As measured, ZrO2 (P21/c) has a band gap of 5.5 eV. PBE0 predicts that anatase-type ZrO2 has a calculated VBM–CBM gap of 6.40 eV.
Measurements on Ag3Sb (phase not stated) find a band gap of 0 eV (metallic, no gap). AM05 gives Ag3Sb (space group No. 187) a calculated VBM–CBM gap of 0.00 eV.
hybrid DFT (HSE06) gives AlInGa4P4As2 (space group Cm) (+2% biaxial strain in the (100) plane) a calculated VBM–CBM gap of 1.69 eV.
DFT-PBE gives Rb2TaNbS6 (space group Fm-3m) a calculated VBM–CBM gap of 0.00 eV.
HSE06@PBE predicts that ordered W0.5Mo0.5Te2 (space group No. 8) has a calculated VBM–CBM gap of 1.06 eV.
hybrid DFT (HSE06) predicts that Zn3Sb2 (space group No. 224) has a calculated VBM–CBM gap of 0.00 eV.
DFT-PBEsol predicts that ordered Hf0.5Zr0.5S2 (space group No. 115) has a calculated VBM–CBM gap of 0.67 eV.
LAK predicts that ScIn3O6 (space group R3) (+0.8% biaxial strain in the (0001) plane) has a calculated VBM–CBM gap of 2.76 eV.
GW (G0W0@PBE) predicts that ordered Ge0.125Si0.875 (space group No. 115) has a calculated VBM–CBM gap of 1.00 eV.
GFN1-xTB (tight binding) predicts that NbW3S8 (space group No. 44) has a calculated VBM–CBM gap of 0.00 eV.
hybrid DFT (HSE06) predicts that a 2D slab of Sb2STe2 (both in-plane lattice constants changed by -0.75%) has a calculated VBM–CBM gap of 1.18 eV.
DFT (r2SCAN) predicts that In4O4TeSe (space group No. 65) (lattice parameters set to Bi4O4TeSe values) has a calculated VBM–CBM gap of 0.00 eV.
DFT-PBEsol predicts that ordered Ge0.5Si0.5S2 (space group No. 82) has a calculated VBM–CBM gap of 2.28 eV.
PBEsol+D3 predicts that RbSO2F (space group No. 11) (biaxially strained by +2% in the (001) plane, cell otherwise fixed) has a calculated VBM–CBM gap of 3.75 eV.
In the lab, unstrained SiC (15R, R3m) shows a band gap of 2.9 eV (indirect). DFT (r2SCAN) gives 15R-SiC (uniaxial strain ε = -0.5% along [0001]) a calculated VBM–CBM gap of 2.34 eV.
hybrid DFT (HSE06) gives InAlSb2 (space group I-42d) (+3% biaxial strain in the (001) plane, other dimensions held) a calculated VBM–CBM gap of 0.68 eV.